Computed values

Crystal, Symmetry, experiment, Theory, Result
NbRh3, #221, -, PET-OMat-S (machine-learned potential), Hill shear modulus 136.0 GPa; VRH Young's modulus 343.1 GPa; elastic constant C11 367.1 GPa; elastic constant C12 176.3 GPa; elastic constant C44 172.5 GPa
zinc-blende BeSe, F-43m, -, PET-OMat-S (machine-learned potential), Hill shear modulus 53.21 GPa; VRH Young's modulus 128.8 GPa; elastic constant C11 126.0 GPa; elastic constant C12 48.32 GPa; elastic constant C44 65.70 GPa; ν (Hill average) 0.211
ordered WGe0.5Si1.5, #8, -, PET-MAD-S 1.6 (machine-learned potential), Hill shear modulus 162.8 GPa; VRH Young's modulus 381.1 GPa; ν (Hill average) 0.170; aggregate compressional wave velocity V_P 6.231 km/s; aggregate shear-wave velocity V_S 3.928 km/s; Debye temperature from elastic wave velocities 537.2 K
ordered Hg0.5Zn0.5S, #186, -, Stillinger-Weber (force field), Hill shear modulus 28.09 GPa; VRH Young's modulus 76.07 GPa; elastic constant C11 130.3 GPa; elastic constant C12 67.27 GPa; elastic constant C13 63.83 GPa; elastic constant C33 129.9 GPa
ZB gallium(III) arsenide, -, "shear modulus 46.6 GPa, Young's modulus 124 GPa, C11 119 GPa (zincblende, 300 K, recommended value), C12 53.2 GPa (zincblende, single crystal, pure), C44 59.52 GPa (single crystal, 298 K), Poisson's ratio 0.244 (isotropic average of measured elastic constants)", GFN1-xTB (tight binding), Hill shear modulus 29.79 GPa; VRH Young's modulus 75.86 GPa; elastic constant C11 83.79 GPa; elastic constant C12 41.76 GPa; elastic constant C44 37.64 GPa; ν (Hill average) 0.273
PtPdGeSi, #26, -, SevenNet-0 (machine-learned potential), Hill shear modulus 13.34 GPa; VRH Young's modulus 38.70 GPa
Zn3PAs, #25, -, MACE-MPA-0 (machine-learned potential), Hill shear modulus 21.67 GPa; VRH Young's modulus 58.50 GPa
W2Ta2GeSi7, Pm, -, MACE-MPA-0 (machine-learned potential), Hill shear modulus 153.1 GPa; VRH Young's modulus 376.5 GPa
cubic strontium titanium oxide, #221, "shear modulus 116.78 GPa (perovskite, 298 K, Hill average of single-crystal elastic constants, ultrasonic pulse), Young's modulus 285 GPa, C11 311.6 GPa (cubic perovskite, single crystal, 295 K, resonant ultrasound spectroscopy), C12 100.64 GPa (cubic, single crystal, 298 K), C44 125 GPa (cubic perovskite, resonant ultrasound spectroscopy)", PBEsol, Hill shear modulus 117.4 GPa; VRH Young's modulus 290.6 GPa; elastic constant C11 348.5 GPa; elastic constant C12 103.1 GPa; elastic constant C44 114.0 GPa
Ta4V2C3N3, #189, -, SevenNet-l3i5 (machine-learned potential), Hill shear modulus 124.1 GPa; VRH Young's modulus 322.7 GPa; elastic constant C11 383.1 GPa; elastic constant C12 160.9 GPa; elastic constant C13 175.3 GPa; elastic constant C33 726.1 GPa
ordered HfGe0.5Si0.5S, #115, -, PBEsol, Hill shear modulus 94.69 GPa; VRH Young's modulus 232.4 GPa; elastic constant C11 257.2 GPa; elastic constant C12 86.82 GPa; elastic constant C13 82.29 GPa; elastic constant C33 260.8 GPa
TiNbGe2Si2, #22, -, PET-OMAD-S (machine-learned potential), Hill shear modulus 104.7 GPa; VRH Young's modulus 251.5 GPa; ν (Hill average) 0.201; aggregate compressional wave velocity V_P 6.638 km/s; aggregate shear-wave velocity V_S 4.060 km/s; Debye temperature from elastic wave velocities 542.2 K
PbFe2TiO6, #146, -, PET-OMat-S (machine-learned potential), Hill shear modulus 53.41 GPa; VRH Young's modulus 142.7 GPa; elastic constant C11 252.6 GPa; elastic constant C12 123.7 GPa; elastic constant C13 87.80 GPa; elastic constant C33 211.0 GPa
Mg2CdZnS4, R-3m, -, PBEsol, Hill shear modulus 43.04 GPa; VRH Young's modulus 110.3 GPa; elastic constant C11 142.7 GPa; elastic constant C12 56.98 GPa; elastic constant C13 52.52 GPa
Mn2FeNi, P4/mmm, -, MACE-MPA-0 (machine-learned potential), Hill shear modulus 63.93 GPa; VRH Young's modulus 164.9 GPa; elastic constant C11 166.3 GPa; elastic constant C12 98.70 GPa; elastic constant C13 122.9 GPa; elastic constant C33 156.5 GPa
omeiite (OsAs2), Pnnm, -, PET-OMAD-S+D3(BJ) (machine-learned potential), Hill shear modulus 118.5 GPa; VRH Young's modulus 290.8 GPa